molybdenum carbide Mo2C (I4/mcm, no. 140)
functional: DFT (PBEsol)
calculated bandgap energy: 0.0 eV
measured: Mo2C (phase not stated): band gap = 0 eV (a metal, no gap)

V2GaC (P63/mmc), -2.4% biaxial strain in the (10-10) plane
functional: MACE-MPA-0 (machine-learned potential)
V/N: 12 Å3/atom

Ca2PtO4 (Cmmm)
functional: DFT (PBEsol)
V/N: 14 Å3/atom

Lu2NO (Fd-3m, no. 227)
functional: DFT (PBEsol)
E_form: -2.5 eV atom⁻¹

lithium yttrium titanium oxide LiYTi2O6 (R3, no. 146), +1% uniaxial strain along [11-20]
functional: hybrid DFT (HSE06)
remark: doubtful
harmonic mean of the directional hole effective masses: 5.943 m0

NbPt5Zn2 intermetallic (I4/mmm, no. 139), -3% biaxial strain in the (001) plane
functional: DFT (r2SCAN)
D(E) averaged from about 0.2 eV below to about 0.2 eV above E_F: 0.337 states/eV per atom
⟨σ_∥⟩ (tension positive): -9.930 GPa

GaAlLi2K4P4 (I222, no. 23), at 8 GPa
functional: DFT (PBEsol)
harmonic mean of the directional hole effective masses: 0.793 m0

Zr4GaSi (I422), at 3 GPa
functional: r2SCAN+SOC
D(E) averaged from about 0.2 eV below to about 0.2 eV above E_F: 0.683 states/eV per atom

beta-In2Se3 (R-3m)
functional: HSE06+D3(BJ)
calculated smallest valence-to-conduction band gap at the same k-point: 1.035 eV
measured: smallest direct gap = 1.16 eV (β, in the basal plane, 300 K, E perpendicular to c, absorption)

SrTe3 (P-421m)
functional: SevenNet-0 (machine-learned potential)
remark: doubtful; without LO-TO splitting
top zone-centre optical mode: 95 1/cm

HgCuAgSiSe4 (I-4, no. 82)
functional: DFT (PBEsol)
power reflection coefficient at 589 nm: 29.23 %
n(589 nm): 3.009
k (589 nm): 0.967
n(193 nm): 1.947
k (193 nm): 1.881

CoAl2 intermetallic (Fm-3m, no. 225)
functional: HSEsol
D(E) averaged from about 0.2 eV below to about 0.2 eV above E_F: 0.464 states/eV per atom
⟨v_F⟩: 7.869 10⁵ m/s

PtMnSe3S (Pm, no. 6), spins up-up-down
functional: DFT-LDA
D(E) averaged from about 0.4 eV below to about 0.4 eV above E_F: 0.489 states/eV per atom
spin polarisation near the Fermi level: -14.25 %
maximum spin magnetic moment on a single atom: 2.560 Bohr magnetons
energy relative to the solution from a ferromagnetic initial guess: -12.72 meV per Mn atom

calcium iodide CaI2 (Pnma, no. 62)
functional: DFT (PBEsol)
transverse elastic wave velocity in the polycrystal: 1.240 km/s
Debye temperature (elastic): 120.1 K

SnGe5 (P21/m), +1% biaxial strain in the (001) plane
functional: hybrid DFT (HSE06)
D(E) averaged from about 0.4 eV below to about 0.4 eV above E_F: 0.028 states/eV per atom

Al2CuCoIr2Ti2 (P-4m2, no. 115), spins up-up-down
functional: HISS
net magnetization: 0.0 μ_B/atom

Ba6K3SbP2O3 (C2/m, no. 12)
functional: DFT (r2SCAN)
conduction-band effective mass: 0.26 m0

barium vanadium oxide BaV4O9 (Pmmn, no. 59)
functional: DFT (r2SCAN)
V/N: 12 Å3/atom
measured: BaV4O9 (P2/c): volume = 11.66 Å³/atom (100 K, diffraction)

magnesium indium telluride MgIn2Te4 (I422, no. 97), at 4 GPa
functional: SevenNet-l3i5 (machine-learned potential)
V/N: 30 Å3/atom

rubidium sodium arsenide RbNa5As2 (Immm, no. 71)
functional: hybrid DFT (HSE06)
calculated smallest valence-to-conduction band gap at the same k-point: 0.351 eV

Ba2CdBi2 intermetallic (Cmc2_1, no. 36)
functional: PET-OMat-S (machine-learned potential)
V/N: 41 Å3/atom

Sc2GeO5 (C2/c, no. 15), +1% uniaxial strain along [010]
functional: hybrid DFT (HSE06)
remark: doubtful
harmonic mean of the directional hole effective masses: 2.669 m0

barium molybdenum oxide BaMo2O4 (I4_1/amd, no. 141)
functional: DFT (PBEsol)
E_form: -1.8 eV atom⁻¹

Zn4Hg2SeTe5 (P3m1, no. 156)
functional: DFT (r2SCAN)
softest optical mode frequency at q = 0 (negative if unstable): 13.53 1/cm

yttrium palladium antimonide YPd6Sb (P4/mmm, no. 123), -1.2% uniaxial strain along [001]
functional: DFT (r2SCAN)
lattice parameter a: 5.737 Å
lattice constant c: 4.048 Å
volumetric mass density: 10.59 g/cm³
avg. NN distance r_NN: 2.847 Å
smallest first-neighbour distance of yttrium: 2.868 Å
longest Y bond length in the first coordination shell: 2.883 Å

TiBaAs2O8 (P-3, no. 147)
functional: DFT (PBEsol)
V/N: 14 Å3/atom

barium tin oxide Ba2SnO4 (Fddd, no. 70)
functional: SG4
Debye temperature (elastic): 236.2 K

PbGe4SiN8 (I-4), +1.6% uniaxial strain along [001], other dimensions held
functional: DFT (PBEsol)
calculated smallest valence-to-conduction band gap at the same k-point: 1.063 eV

Mg2Pt2Si3 (C2/m)
functional: DFT (r2SCAN)
volumetric mass density: 7.811 g/cm³
avg. NN distance r_NN: 2.517 Å
lattice parameter a: 9.363 Å
lattice constant b: 4.005 Å
lattice constant c: 6.518 Å
β (conventional cell): 114.5 °

Y4As3P (Pm-3m, no. 221)
functional: DFT (PBEsol)
softest optical mode frequency at q = 0 (negative if unstable): 96.52 1/cm

CdAsP (C2, no. 5)
functional: r2SCANh
V/N: 24 Å3/atom

Xe (P6_3/mmc, no. 194), at 2 GPa
functional: HSE06+D3
conduction-band effective mass: 0.34 m0